DFT results

| Formula | Space group | Case | Theory | Remark | Result | measured |
|---|---|---|---|---|---|---|
| forsterite (Mg2SiO4) | Pnma | at 6 GPa | PET-OMat-S (machine-learned potential) | - | volume 10.2 Å³ per atom | Mg2SiO4 (Pnma) at ambient pressure: volume = 10.36 Å³/atom (295 K, diffraction) |
| GeSe2 | - | sheet, +0.8% biaxial strain in its plane | CHGNet 0.3.0 (machine-learned potential) | - | energy relative to the unstrained cell 0.591 meV/atom; mean in-plane stress, positive in tension 0.280 N/m | - |
| Ni2RhAl3 | P4/mmm | - | PET-OMat-S (machine-learned potential) | - | elastic constant C44 113.7 GPa; Poisson's ratio (Hill average) 0.298; longitudinal speed of sound in a polycrystal 6.397 km/s; transverse speed of sound in a polycrystal 3.429 km/s; elastic Debye temperature 490.4 K | - |
| tin dioxide (SnO2) | C2 | biaxially strained by -1% in the (001) plane | DFT-PBEsol | doubtful | hole mass (harmonic mean over directions) 6.223 m_e | - |
| Hf2Sn2S7Se | Cm | biaxially strained by +1% in the (001) plane | SevenNet-0 (machine-learned potential) | - | energy relative to the unstrained cell 1.076 meV/atom; mean in-plane stress, positive in tension 0.711 GPa | - |
| wurtzite magnesium oxide | - | biaxially strained by -2% in the (10-10) plane | rigid-ion Morse (force field) | - | lowest optical phonon at the zone centre (negative if imaginary) 161.2 cm⁻¹ | - |
| ordered GaTe0.5Se0.5 | - | 2D sheet, +2% equibiaxial in-plane strain | revPBE | doubtful | electron affinity 4.49 eV | - |
| Ba2BiVO6 | P4/mmm | - | DFT (LDA) | - | density of states within about 0.2 eV of the Fermi level 0.232 states/eV per atom; largest spin moment on one atom 0.000 μB | - |
| zirconia (ZrO2) | P4_2/nmc | biaxially strained by +2.4% in the (001) plane | optB88-vdW | - | energy relative to the unstrained cell 21.50 meV/atom; mean in-plane stress, positive in tension 12.04 GPa | - |
| Cu2PtNi | Cmmm | - | DFT-r2SCAN | - | net moment 0.21 μB per atom | - |
| VMo4 | Fmmm | uniaxial strain ∥ [100]: -4.5% | DFT-PBE | - | calculated band gap 0.00 eV | - |
| Ge2N2O | Cmc21 | -1.6% biaxial strain in the (001) plane | PET-OMat-S (machine-learned potential) | - | energy relative to the unstrained cell 3.130 meV/atom; mean in-plane stress, positive in tension -2.586 GPa | - |
| Ti4WC2N3 | R3m | - | DFT-PBEsol | - | energy of formation -1.28 eV per atom | - |
| BaSrRu2O6 | Imm2 | - | DFT-PBEsol | - | energy of formation -1.89 eV per atom | - |
| Y2InAlN4 | P2/m | - | DFT-PBEsol | - | bulk modulus 184 GPa | - |
| antimony (Sb) | Pm-3m | starting from the Pm-3m structure | r²SCAN+D4 | - | density of states within about 0.4 eV of the Fermi level 0.455 states/eV per atom; energy relative to the R-3m structure 0.00 meV/atom | - |
| orthorhombic ditungsten carbide | - | uniaxial strain ∥ [001]: +1.6% | DFT-r2SCAN | without LO-TO splitting | top optical phonon 723 cm⁻¹ | - |
| Mg3Pd3As4 | P-43m | - | DFT-PBEsol | - | calculated band gap 0.00 eV | - |
| GaBP2 | P3m1 | - | HSE06@PBE | - | calculated smallest direct gap 1.758 eV | - |
| ordered Zr0.5Ti0.5S2 | P4/nbm | geometry optimized from the Pban phase | PBE0 | - | calculated band gap 1.86 eV | - |
| BaCaFe2O6 | P4/mmm | - | SevenNet-l3i5 (machine-learned potential) | - | volume 12.2 Å³ per atom | - |
| Cu5NiSn2 | Pmm2 | uniaxial strain ∥ [010]: -1.6% | DFT-PBE | - | density of states within about 0.2 eV of the Fermi level 0.344 states/eV per atom; energy relative to the unstrained cell 1.784 meV/atom; uniaxial stress, positive in tension -2.555 GPa | - |
| ordered Si2.5Ge0.5N4 | Cc | - | PET-MAD-S 1.6 (machine-learned potential) | - | volume 10.7 Å³ per atom | - |
| ordered Sc0.5Ga0.5N | P4/mmm | keeping the ScAlN2 lattice | DFT-PBE | - | shear modulus (Hill average) 156.9 GPa; Young's modulus (Hill average) 388.0 GPa; elastic constant C11 477.5 GPa; elastic constant C12 109.5 GPa; elastic constant C13 153.7 GPa; elastic constant C33 419.6 GPa | - |
| CdSnSeTe | Ima2 | - | SevenNet-0 (machine-learned potential) | - | energy of formation -0.34 eV per atom | - |
| Si2GeO6 | C2 | biaxially strained by +2.25% in the (001) plane, cell otherwise fixed | DFT-PBE | doubtful | hole mass (harmonic mean over directions) 3.362 m_e | - |
| ordered Sn0.5Ge0.5O2 | - | 2D sheet, uniaxially strained by -0.8% along a shortest lattice vector | rSCAN | - | ionization potential 8.97 eV | - |
| Ga4PAs2Sb | Cm | - | DFT-r2SCAN | - | energy of formation -0.38 eV per atom | - |
| Cs4RhCuC4 | P-3m1 | - | DFT-PBE | - | energy of formation 0.07 eV per atom | - |
| LaBiAl2O6 | I-42m | - | DFT-PBE | - | volume 11.1 Å³ per atom | - |
| TiSn2S6 | P-3m1 | biaxially strained by +1.6% in the (0001) plane | PBE+D3(BJ) | - | strain normal to the (0001) plane -1.183 % | - |
| lanthanum disilicide (LaSi2) | I4/mmm | - | DFT-PBEsol | - | volume 24.5 Å³ per atom | - |